r2SCAN predicts that Bi₂O₁₃P₄ (C2/c) has a magnetic moment of 0.00 μB per atom.
VASP (PBEsol, Makov-Payne) predicts that Sn in Al26Ga22N48 at +1% strain has a (+/−) depth of -0.297 eV and a correlation energy U of 0.682 eV.
r2SCAN+rVV10 gives the (10-11) surface of BaMg2P2 (P-3m1) an ionization energy of 3.79 eV.
r2SCAN gives the (110) P₂Pd₂Rb surface (I4/mmm) a surface energy of 0.47 J/m².
r2SCAN+rVV10 gives Cl₇InPd (C222) a density of 3.05 g/cm³, an energy above competing phases of 32 meV/atom and a cohesive energy of 2.74 eV/atom.
r2SCAN predicts that F₆MgNb (R3̄) (remark: the magnetic order is undecided) has a magnetic moment of 0.12 μB per atom.
r2SCAN+rVV10 predicts that PbCd2TiO6 (R3) has a volume of 12.7 Å³ per atom.
r2SCAN+U predicts that manganese dichloride (MnCl₂) (P3̄m1) (remark: the magnetic order is undecided) has a magnetic moment of 1.67 μB per atom.
r2SCAN+rVV10 predicts that vacancy-ordered double perovskite rubidium hexabromostannate has a formation energy of -1.40 eV per atom.
r2SCAN predicts that Ho2CuAuPb2 (P3m1) (remark: 4f moments left out) has a magnetic moment of 0.00 μB per atom.
VASP (PBEsol) gives Sb-doped ZnTe (10^18.02 cm⁻³) grown at 550 °C with an anion share of 1 a log10 of the holes per cm³ of 18.27, an acceptor level of 0.0632 eV and a supersaturation of 0.742 eV.
In the lab, the (110) surface of Nb (Im-3m) shows a work function of 4.63 eV ((110) face). r2SCAN+rVV10 gives the (110) surface of Nb (Im-3m) a work function of 4.68 eV.
VASP (PBEsol with hybrid band edges) gives CuI:O (20% CuBr, [O] = 10^16.35 cm⁻³, growth temperature 225 °C, anion share 0.74) a log10 of the holes per cm³ of 18.43, an acceptor level of 0.477 eV, a log10 of the compensating charge per cm³ of 17.34 and a supersaturation of -0.569 eV.
PBE gives the (110) CuAu-type CdPd surface a work function of 4.19 eV.
r2SCAN gives HfO2: monoclinic HfO2 with 4 O added, structure 067565 an energy from the start of -0.60 eV.
HSE06 predicts that Ba₂InSbTe₅ (Cmc2₁) has a calculated least direct gap of 1.51 eV.
r2SCAN predicts that the (100) LiPbPtY surface (F4̄3m) (remark: may be polar) has a surface energy of 1.05 J/m².
PBE predicts that Pt2Pb (Fd-3m) has a formation energy of -0.14 eV per atom.
band alignment in G0W0 (on r2SCAN's bands) predicts that the (001) matlockite-type lead fluoroiodide surface has an ionisation energy by G0W0 at the most stable face of 7.67 eV and an electron affinity by G0W0 of 4.26 eV.
r2SCAN gives the (112̄0) rhombohedral perovskite lanthanum gallate surface a surface energy of 1.19 J/m².
r2SCAN+rVV10 predicts that Cl₃K₆Sb (Pmn2₁) has a calculated band gap of 0.88 eV.
r2SCAN gives B₄Os₃ (P6₃/mmc) a density of 14.92 g/cm³, an energy above competing phases of -7 meV/atom, a cohesive energy of 7.30 eV/atom and a states at Fermi level of 0.18 per eV per atom.
PBE predicts that the (211) surface of antiperovskite Ca3SnO (Pm-3m) has a surface energy of 0.87 J/m².
PBE bands corrected to HSE06 with PBE electron-phonon scattering, in energy-diffusion and device equations gives 4H-BP with a thickness of 20 µm and a doping density of 7 × 10^15 cm^-3 a breakdown voltage of 481 V and a peak field at breakdown of 1.12 MV/cm.
r2SCAN gives rubidium peroxide (Rb₂O₂) (Immm) a volume of 22.1 Å³ per atom.
vdW-DF3-opt2 gives CsO₃Sb (R3̄) a density of 5.36 g/cm³ and an energy above competing phases of -13 meV/atom.
Our DFT code (PBEsol) predicts that Si: silicon with 1 Pd and 2 H added, and 1 Si removed, in charge state −1, structure e3d7f9 has an energy from the start of -1.94 eV.
r2SCAN+rVV10 predicts that the (111) HScY₃ surface (Pm3̄m) has a surface energy of 1.16 J/m².
r2SCAN predicts that maricite-type AgMgO₄V has a density of 4.90 g/cm³, an energy above competing phases of 11 meV/atom and a cohesive energy of 5.17 eV/atom.
r2SCAN+rVV10 gives the (010) CaSi₃Th surface (Cmmm) a surface energy of 0.79 J/m².
In experiments on LaNi (Cmcm), the formation enthalpy is -49.6 kJ/mol (298 K, high temperature calorimetry). r2SCAN+rVV10 gives LaNi (Cmcm) a formation energy of -0.25 eV per atom.
PBEsol gives CaSiZn (P6₃/mmc) a volume of 20.4 Å³ per atom.